Within PET-OMat-S (machine-learned potential), TiVMnCu [P4mm] is found to have a shear modulus (Hill average) of 45.23 GPa, a Young's modulus (Hill average) of 123.8 GPa, an elastic constant C11 of 259.7 GPa, an elastic constant C12 of 105.5 GPa, an elastic constant C13 of 138.9 GPa and an elastic constant C33 of 163.6 GPa.
A sheet of Ga₄Se₃S was studied in HSE06@PBE (remark: doubtful), where its ionization potential equals 6.39 eV.
VCrN2 [P4/mmm] was studied in GGA-PBEsol (remark: doubtful), where its volume equals 8.5 Å³ per atom.
Within DFT-LDA, tetragonal FePtNi₆ [P4/mmm] (+1% biaxial strain in the (110) plane) is found to have a density of states within about 0.2 eV of the Fermi level of 1.299 states/eV per atom, a spin polarisation near the Fermi level of -58.98 % and a largest spin moment on one atom of 2.728 μB.
cubic Si (elemental silicon) [Pm-3m] was studied in r²SCAN+D3(BJ), where its density of states within about 0.2 eV of the Fermi level equals 0.393 states/eV per atom and its mean Fermi velocity equals 13.64 10⁵ m/s.
Within DFT-LDA, Al2InGaO6 [P-3m1] (on the lattice of Sc2InGaO6) is found to have a mean distance to the nearest neighbour of 2.011 Å and a mean distance from the Al site to its 5 nearest neighbours of 1.956 Å.
Within TPSS, ZrCu [Pm-3m] (+0.75% biaxial strain in the (001) plane) is found to have a density of states within about 0.2 eV of the Fermi level of 1.369 states/eV per atom and a mean Fermi velocity of 2.983 10⁵ m/s.
monoclinic Cd₃Ag₅ [Pm] was studied in SevenNet-0 (machine-learned potential), where its bulk modulus equals 77 GPa.
YInN2 [P4/mmm] (-2% uniaxial strain along [110]) was studied in GGA-PBE, where its energy relative to the unstrained cell equals 4.382 meV/atom and its uniaxial stress, positive in tension equals -4.985 GPa.
monoclinic BaCuB₂O₅ [C2] (+1.5% biaxial strain in the (001) plane) was studied in PET-OMat-S (machine-learned potential), where its volume equals 13.9 Å³ per atom. When unstrained BaCuB2O5 (C2) is measured, the volume is 13.04 Å³/atom (diffraction).
Within DFT-LDA, tetragonal Cs₃HI₂ [P4/mmm] is found to have a hole mass (harmonic mean over directions) of 1.674 m_e.
Within PBE+U, monoclinic Li₂Mn₉O₁₉ [C2/m] is found to have a volume of 11.0 Å³ per atom.